## monoclinic AlNdSrGeO₆ (P2₁/m), (111̄) slab
r2SCAN meta-GGA results
surface energy γ: 1.4 J m⁻²

## orthorhombic ordered Sr₀.₅Ca₀.₅SO₄ (Amm2)
a hybrid's calculation of manganese's light (HSE06 ΔSCF on r2SCAN+U's structure, scaled to measurement) results
emission energy Eem of Mn²⁺: 2.45 eV

## rhombohedral Bi₃Ca₁₃Se₄I₉ (R3), (134̄1) slab
r2SCAN meta-GGA results
surface energy γ: 0.3 J m⁻²

## tetragonal InCu₁₆B₁₅S₃₂ (P4̄), (101) slab
r2SCAN meta-GGA results
surface energy γ: 0.4 J m⁻²

## cubic actinium boride AcB₆ (Pm3̄m)
GGA-PBEsol results
crystallographic density Dx: 6.65 g/cc
formation energy ΔEcp relative to the most competing phases: -226 meV per atom
D(EF): 0.10 per eV per atom

## A-type Dy₂O₃
r2SCAN meta-GGA results
remark: 4f moments left out
magnetic moment per atom: 0.0 μB/atom

## monoclinic magnesium titanium nitride Mg₆Ti₉N₁₆ (P2/m)
r2SCAN meta-GGA results
bulk elastic modulus: 201 GPa

## tetragonal Ag₂BaSiS₄ (I4̄2m), S vacancy
the study of a defect in DD-RSH-CAM (with r2SCAN+rVV10's lattice and size correction) results
donor level below the CBM (DD-RSH-CAM): 2.20 eV
defect acceptor ionization energy EA − EV from DD-RSH-CAM: 2.49 eV
depth of the deepest anion vacancy level from the nearest band edge (DD-RSH-CAM): 0.39 eV

## monoclinic FeCoSi₂O₆ (P2₁/c)
r2SCAN+U results
rigidity modulus: 60 GPa
Young's modulus (Y): 151 GPa

## hexagonal iron gallium telluride Fe₃GaTe₂ (P6₃/mmc)
r2SCAN meta-GGA results
remark: the magnetic order is undecided
largest atomic magnetic moment: 2.84 Bohr magnetons
magnetization: 0.69 T
absolute DOS spin polarization at EF: 13 %
energy of the lowest non-ferromagnetic order relative to the ferromagnetic state: 1 meV per magnetic atom
measured: ordered moment = 1.68 μB (hexagonal layered van der Waals, for Fe, 3 K, vibrating sample magnetometry), saturation moment per atom = 0.8039 μB (hexagonal layered, 2 K, SQUID magnetometry)

## tetragonal double perovskite GaSr₂SbO₆, substitutional Hf impurity at the Ga site
a hydrogen-like model (on r2SCAN's band mass) results
remark: a hydrogen-like estimate
depth of the deepest CTL from the closest band edge (HSE06 hybrid functional): 0.01 eV
HSE06 depth of the Hf donor level below the CBM: 0.01 eV

## chalcopyrite ZnSiAs2 (I-42d)
HSEsol results
formation enthalpy: -0.3 eV per atom
measured: formation enthalpy = -92.9 kJ/mol

## trigonal AlLiP₂Se₆ (P3̄1c)
HSE06 hybrid DFT results
calculated Eg (direct): 2.93 eV
calculated band gap with SOC: 2.77 eV

## Hf3CrC3 (Cm)
r2SCAN meta-GGA results
formation enthalpy: -0.7 eV per atom

## hexagonal Mo₇HgSi₁₄N₂₈ (P6̄m2)
HSE06 hybrid DFT results
calculated band gap: 0.0 eV

## monoclinic MgGeV₂O₈ (C2/m), compare: mixture
GGA-PBEsol results
volume calculated with the PBEsol functional: 11.70 Å3/atom
E_f (PBEsol): -2.297 eV per atom

## tetragonal Ta-Cu compound Ta₅Cu₃ (I4/mcm)
r2SCAN meta-GGA results
crystallographic density Dx: 14.41 g/cc
cohesive energy (E_coh): 6.26 eV per atom
D(EF): 0.948 per eV per atom

## monoclinic titanium niobium germanide Ti₂₄Nb₂₅Ge₂₃ (Pm), neutral Nb vacancy, Nb-rich limit
r2SCAN meta-GGA results
energy of formation: 0.4 eV

## TaAu12 (Im-3), (110) surface
RPBE results
ΔE_ads(CO) at the RPBE level: -0.77 eV

## Ba12Zn11PdZr2S28 (Cm), (211) surface
r2SCAN meta-GGA results
remark: may be polar
surface energy γ: 0.5 J m⁻²

## monoclinic bismuth phosphide BiP₉ (P2₁/c), (011) slab
r2SCAN meta-GGA results
surface energy γ: 0.1 J m⁻²

## cubic nickel iridium silicide NiIrSi (F4̄3m)
r2SCAN meta-GGA results
bulk elastic modulus: 233 GPa

## tetragonal indium bismuth oxide In₅Bi₃O (I4/mcm), (114) slab
r2SCAN+rVV10 results
remark: perhaps lowered by a distortion
surface energy γ: 0.5 J m⁻²

## trigonal InNHCl (P3̄m1)
HSE06+D3 results
calculated band gap: 3.2 eV

## rhombohedral Sn₃Mg₃O₆N₂ (R3̄m), (011̄2) slab
r2SCAN meta-GGA results
ionisation energy: 6.0 eV

## Sr4H2O3 (R-3m)
r2SCAN meta-GGA results
crystallographic density Dx: 4.49 g/cc
formation energy ΔEcp relative to the most competing phases: 112 meV per atom
cohesive energy (E_coh): 4.36 eV per atom

## Zn3Al4O9 (R3m)
r2SCAN meta-GGA results
electron effective mass m*: 0.43 m0

## tetragonal copper cadmium aluminum telluride CuCd₂AlTe₄ (I4̄2m)
r2SCAN+rVV10 results
calculated band gap: 1.3 eV

## rhombohedral aluminum rhodium fluoride Al₄RhF₁₅ (R3̄), (112̄0) slab
r2SCAN meta-GGA results
CO adsorption energy with the functional used in this calculation: -2.69 eV
CO bond length after adsorption: 1.126 Å

## NASICON-type MgTi₄P₆O₂₄, (0001) slab
r2SCAN meta-GGA results
surface energy γ: 1.0 J m⁻²

## monoclinic Ni-Zn-Ga compound Ni₆ZnGa₃ (P2₁/m)
r2SCAN meta-GGA results
crystallographic density Dx: 9.04 g/cc
formation energy ΔEcp relative to the most competing phases: 43 meV per atom
cohesive energy (E_coh): 4.07 eV per atom
D(EF): 0.48 per eV per atom

## hexagonal Pt-Ga-Al compound Pt₆Ga₅Al (P6̄2m)
r2SCAN meta-GGA results
rigidity modulus: 40 GPa
Young's modulus (Y): 111 GPa